Calculated properties

With r2SCAN meta-GGA, we obtain for Ag15HgMoO4(AsO4)(SO4)2Te4 in No. 1 a cell volume per atom of 17.1 A^3/atom.
With r2SCAN+U+rVV10, we obtain for LiNi4CrO6 in No. 12 a cell volume per atom of 8.9 A^3/atom.
With r2SCAN meta-GGA, we obtain for Na3Ta8N12 in No. 12 a cell volume per atom of 11.4 A^3/atom.
Calculations on Pb2YNbO6 in No. 15 with r2SCAN meta-GGA yield a cell volume per atom of 14.5 A^3/atom.
With r2SCAN+rVV10, we obtain for Na6Zn3Si3Se8S4 in I-42m a cell volume per atom of 21.3 A^3/atom.
With r2SCAN0, we obtain for PbZn6Pd7F42 in No. 148 a cell volume per atom of 12.3 A^3/atom.
Calculations on Rb3Zn4InF12 in No. 229 with r2SCAN+rVV10 yield a cell volume per atom of 13.7 A^3/atom.
Calculations on GdHg8Zn7PSe8S7 in No. 160 with r2SCAN+rVV10 yield a cell volume per atom of 24.4 A^3/atom.
With r2SCAN meta-GGA, we obtain for Sr7CuIr16O48 in No. 5 a cell volume per atom of 13.9 A^3/atom.
With r2SCAN meta-GGA, we obtain for CaLa31O32Se8S16 in Pmm2 a cell volume per atom of 20.5 A^3/atom.
With r2SCANh, we obtain for KPbBiTeO6 in No. 148 a cell volume per atom of 17.1 A^3/atom.
With r2SCAN meta-GGA, we obtain for Rh4Pd2Be5 in No. 139 a cell volume per atom of 11.1 A^3/atom.
With r2SCAN+rVV10, we obtain for RhTe2 in Pnma a cell volume per atom of 23.8 A^3/atom. As measured, RhTe2 (Pa-3) has a volume of 22.27 Å³/atom (diffraction).
With r2SCAN meta-GGA, we obtain for KNaSnS3 in No. 62 a cell volume per atom of 28.5 A^3/atom.
With r2SCAN meta-GGA, we obtain for Sc7Ti22TaW3N33 in P1 a cell volume per atom of 10.1 A^3/atom.
Calculations on Zn6As3Br2Cl in Pbam with r2SCAN+rVV10 yield a cell volume per atom of 23.4 A^3/atom.
Calculations on Ba2MnCu2 in No. 164 with r2SCAN+rVV10 yield a cell volume per atom of 31.0 A^3/atom.
With DFT (PBEsol), we obtain for TaPd5Te in No. 123 a cell volume per atom of 17.2 A^3/atom.
With r2SCAN+U, we obtain for BiNiO3 in P-1 a cell volume per atom of 11.8 A^3/atom.
With HSE06+D3, we obtain for Na2InGaTe4 in I-4 a cell volume per atom of 32.9 A^3/atom.
With r2SCAN meta-GGA, we obtain for Hf2ZrTa2Fe2Os5Ir3Al5 in No. 5 a cell volume per atom of 14.8 A^3/atom.
With vdW-DF-cx, we obtain for Pb2ThO4 in No. 139 a cell volume per atom of 17.5 A^3/atom.
With r2SCAN+rVV10, we obtain for Bi2Pt2RhTe4 in P-3m1 a cell volume per atom of 25.0 A^3/atom.
With r2SCAN meta-GGA, we obtain for TaSn2 in Fddd a cell volume per atom of 22.4 A^3/atom. As measured, it has a volume of 22.04 Å³/atom (diffraction).
Calculations on BaSc2Cu9 in R-3m with r2SCAN meta-GGA yield a cell volume per atom of 15.6 A^3/atom.
Calculations on ScMnCo in No. 91 with r2SCAN meta-GGA yield a cell volume per atom of 15.1 A^3/atom.
Calculations on X2-Y2SiO5 in C2/c with HSE06 hybrid DFT yield a cell volume per atom of 13.4 A^3/atom. Experiment gives it a volume of 13.83 Å³/atom (diffraction).
Calculations on Sr16AcBi7Sc7PaO48 in No. 2 with HSE06 hybrid DFT yield a cell volume per atom of 14.1 A^3/atom.
With r2SCAN+rVV10, we obtain for Co2SbTe in P-6m2 a cell volume per atom of 18.1 A^3/atom.
Calculations on Zr2GeSeS4 in No. 160 with HSE06 hybrid DFT yield a cell volume per atom of 27.1 A^3/atom.
Calculations on AcMgAgAs2 in No. 156 with r2SCAN meta-GGA yield a cell volume per atom of 25.3 A^3/atom.
With DFT-LDA, we obtain for La7Nb in Fm-3m a cell volume per atom of 29.1 A^3/atom.